Calculations on SnCdAg2SeS3 in No. 1 with HSE06+D3 yield a calculated band gap of 1.41 eV.

Calculations on Mo2MgO4 in No. 227 with HSE yield a calculated band gap of 2.62 eV.

Calculations on beta-niobium subnitride with GGA-PBEsol yield a calculated band gap of 0.00 eV. Experimentally, Nb2N (hexagonal, P63/mmc) has a band gap of 0 eV (a metal, no gap).

Calculations on CaGa2S4 in R-3m with HSE yield a calculated band gap of 1.75 eV. When CaGa2S4 (orthorhombic, Fddd) is measured, the band gap is 4.2 eV.

Calculations on barite-type potassium chlorate(VII) with HSE yield a calculated band gap of 8.01 eV. In experiments on KClO4 (Pnma), the band gap is 6.0 eV (approximate value).

With G0W0 with spin-orbit coupling, we obtain for SnBiSbO6 in No. 149 a calculated band gap of 3.56 eV. When SnBiSbO6 (cubic pyrochlore, Fd-3m) is measured, the band gap is 2.83 eV (powder, UV-vis diffuse reflectance).

Calculations on Al6MoZr in No. 123 with r²SCAN yield a calculated band gap of 0.00 eV.

With HSE, we obtain for Ti2AlO5 in No. 12 a calculated band gap of 1.58 eV.

Calculations on pseudobrookite TiSc2O5 with GW (G₀W₀@r2SCAN) yield a calculated band gap of 5.41 eV.

Calculations on Fe3Si2O8 in No. 14 with HSE yield a calculated band gap of 1.41 eV.

With HSE, we obtain for SnPb3O8 in No. 154 a calculated band gap of 1.77 eV.

With DD-RSH-CAM with spin-orbit coupling, we obtain for BiO2 in C2/c a calculated band gap of 2.87 eV. When it is measured, the optical gap is 2.0 eV (monoclinic, powder, UV-Vis diffuse reflectance).

With DD-RSH-CAM with spin-orbit coupling, we obtain for ordered Mg0.75Zn0.25S in No. 215 a calculated band gap of 5.07 eV.

Calculations on BeAg2GeS4 in No. 82 with HSE yield a calculated band gap of 2.69 eV.

With HSE, we obtain for lithium metaarsenate (LiAsO3) in No. 15 a calculated band gap of 5.31 eV.

With HSE, we obtain for Ca2Zr3O8 in C2/m a calculated band gap of 5.39 eV.

With r2SCAN+rVV10, we obtain for In3S4 in P-43m a calculated band gap of 0.00 eV.

With B3LYP, we obtain for hexagonal GaInO3 a calculated band gap of 3.38 eV. When GaInO3 (β-Ga2O3 type, C2/m) is measured, the band gap is 3.3 eV (approximate).

With r2SCAN+rVV10, we obtain for caesium metavanadate (CsVO3) in No. 57 a calculated band gap of 3.48 eV. When it is measured, the band gap is 3.1 eV (powder, 295 K, diffuse reflectance).

Calculations on SnAgY in No. 186 with r²SCAN yield a calculated band gap of 0.00 eV.

With r2SCANh, we obtain for BiMg2N in No. 166 a calculated band gap of 0.00 eV.

With HSE, we obtain for MgGeTeO6 in P-31c a calculated band gap of 4.73 eV.

With r2SCANh, we obtain for ZnCa3O4 in No. 123 a calculated band gap of 3.86 eV.

Calculations on HfTe4 in No. 11 with HSE yield a calculated band gap of 0.68 eV.

With an optimally tuned hybrid with spin-orbit coupling, we obtain for chalcopyrite magnesium germanium diphosphide a calculated band gap of 2.25 eV. As measured, MgGeP2 (sphalerite, F-43m) has a band gap of 2.0 eV.

Calculations on KSbP2S6 in P21 with HSE yield a calculated band gap of 3.11 eV. Experimentally, KSbP2S6 (P21) has an optical gap of 2.9 eV (give or take 0.1, at room temperature, by diffuse reflectance, on a powder).

Calculations on orthorhombic silicon diarsenide in No. 55 with an optimally tuned hybrid with spin-orbit coupling yield a calculated band gap of 1.62 eV.

With GGA-PBEsol, we obtain for Tm4BS3 in R-3m (remark: 4f levels left out) a calculated band gap of 0.00 eV.

With HSE, we obtain for HgNdCsTe3 in No. 63 (remark: 4f levels left out) a calculated band gap of 1.70 eV.

With an optimally tuned hybrid with spin-orbit coupling, we obtain for K2BaSnTe4 in I-42m a calculated band gap of 1.96 eV.

Calculations on β-molybdenum monoboride with r²SCAN yield a calculated band gap of 0.00 eV. Experimentally, it has a band gap of 0 eV (β, metallic, no gap).

Calculations on stannite Cu2ZnSiTe4 in I-42m with HSE yield a calculated band gap of 1.02 eV. In the lab, Cu2ZnSiTe4 (I-42m) shows a band gap of 1.47 eV (tetragonal).